[r2SCAN] Nb2VS4 in P21/m: maximum atomic magnetic moment μ_max = 1.69 Bohr magnetons, magnetization = 0.00 T, magnitude of the spin polarisation P at the Fermi energy = 0.00 %, energetic preference for ferromagnetism over the lowest-lying alternative ordering = -80 meV per magnetic atom
[r2SCAN+rVV10] ThNi3 in Immm (remark: the magnetic order is undecided): maximum atomic magnetic moment μ_max = 0.24 Bohr magnetons, magnetization = 0.06 T, magnitude of the spin polarisation P at the Fermi energy = 31 %, energetic preference for ferromagnetism over the lowest-lying alternative ordering = 0.0 meV per magnetic atom
[r2SCAN+rVV10] GdSc23SbTe11S24 in Pm (remark: the magnetic order is undecided): maximum atomic magnetic moment μ_max = 6.95 Bohr magnetons, magnetization = 0.06 T, energetic preference for ferromagnetism over the lowest-lying alternative ordering = -0.4 meV per magnetic atom
[r2SCAN] NaNb8O14 in Pbam (remark: the magnetic order is undecided): maximum atomic magnetic moment μ_max = 0.07 Bohr magnetons, magnetization = 0.04 T, magnitude of the spin polarisation P at the Fermi energy = 75 %, energetic preference for ferromagnetism over the lowest-lying alternative ordering = 3 meV per magnetic atom
[r2SCAN+U+rVV10] Co12[BO(OH)2](OH)23 in P1 (remark: the magnetic order is undecided): maximum atomic magnetic moment μ_max = 2.64 Bohr magnetons, magnetization = 0.44 T, energetic preference for ferromagnetism over the lowest-lying alternative ordering = 0.0 meV per magnetic atom
[r2SCAN] KSr7Ir4Ta4O24 in P-1 (remark: the magnetic order is undecided): maximum atomic magnetic moment μ_max = 0.12 Bohr magnetons, magnetization = 0.02 T, magnitude of the spin polarisation P at the Fermi energy = 62 %, energetic preference for ferromagnetism over the lowest-lying alternative ordering = 3 meV per magnetic atom
[r2SCAN+rVV10] Ni11Ge3S2 in I4/mmm (remark: the magnetic order is undecided): maximum atomic magnetic moment μ_max = 0.24 Bohr magnetons, magnetization = 0.00 T, magnitude of the spin polarisation P at the Fermi energy = 0.00 %, energetic preference for ferromagnetism over the lowest-lying alternative ordering = -1.5 meV per magnetic atom
[r2SCAN+rVV10] Eu3Zn2Sb4 in C2/m: maximum atomic magnetic moment μ_max = 6.84 Bohr magnetons, magnetization = 0.97 T, magnitude of the spin polarisation P at the Fermi energy = 81 %, energetic preference for ferromagnetism over the lowest-lying alternative ordering = 6 meV per magnetic atom
[r2SCANh] Cu16AuB15S32 in P-4 (remark: the magnetic order is undecided): maximum atomic magnetic moment μ_max = 0.17 Bohr magnetons, magnetization = 0.02 T
[r2SCAN] Ag16Hg7AlRuSi7O32 in Cmm2 (remark: the magnetic order is undecided): maximum atomic magnetic moment μ_max = 1.75 Bohr magnetons, magnetization = 0.04 T, energetic preference for ferromagnetism over the lowest-lying alternative ordering = -1 meV per magnetic atom
[r2SCAN+U] nickel(II) tungstate (NiWO4) in P2/c: maximum atomic magnetic moment μ_max = 1.70 Bohr magnetons, magnetization = 0.00 T, energetic preference for ferromagnetism over the lowest-lying alternative ordering = -8 meV per magnetic atom [experiment: ordered moment = 2.25 μB (single crystal, for Ni, single-crystal neutron diffraction)]
[r2SCAN] Ti14Nb5O4N17 in P3m1 (remark: the magnetic order is undecided): maximum atomic magnetic moment μ_max = 0.37 Bohr magnetons, magnetization = 0.04 T, magnitude of the spin polarisation P at the Fermi energy = 4 %, energetic preference for ferromagnetism over the lowest-lying alternative ordering = 0.0 meV per magnetic atom